First-principles data

crystal & symmetry & system & theory & remark & result & expt. \\
\hline
fluorite-type iron disilicide & - & +1.5% [110]/[001] shear strain & DFT (PBEsol) & - & average DOS within approximately ±0.2 eV of the Fermi level 0.871 states/eV per atom; mean Fermi velocity ⟨v_F⟩ 4.063 10⁵ m/s; total energy per atom referenced to zero strain 0.352 meV per atom; shearing stress (τ) 0.607 GPa & - \\
rhombohedral Mg2NiGaO6 & No. 146 & lattice fixed to that of Mg2PtGaO6 & SCAN & doubtful: the average over energy may be far from the value at the Fermi level itself, and can even change the other way & average DOS within approximately ±0.2 eV of the Fermi level 0.555 states/eV per atom & - \\
orthorhombic NbWTa2Te8 & No. 25 & - & rev-vdW-DF2 & - & ΔE_f -0.27 eV/atom & - \\
tetragonal RuFe2ZnC & No. 123 & P = 15 GPa & BLYP & - & average DOS within approximately ±0.2 eV of the Fermi level 0.623 states/eV per atom; spin polarization near the Fermi level -63.75 %; maximum spin magnetic moment on a single atom 1.771 Bohr magnetons & - \\
beta-Cr2N & P-31m & - & hybrid DFT (HSE06) & - & average DOS within approximately ±0.2 eV of the Fermi level 0.601 states/eV per atom & - \\
orthorhombic LaLuS3 & No. 62 & - & DFT (r2SCAN) & - & reciprocal of the direction-averaged inverse hole effective mass 0.527 m_e & - \\
wurtzite InAs & P63mc & +4.5% shear strain between [0001] and [1-100] & r2SCAN0 & doubtful & calculated bandgap energy 1.32 eV & InAs (wurtzite, P63mc): band gap = 0.44 eV (nanostructure, 300 K, polarized photocurrent spectroscopy) \\
monoclinic C3H9ClSi & No. 11 & +2% (100) biaxial strain & SG4 & doubtful & reciprocal of the direction-averaged inverse hole effective mass 2.399 m_e & - \\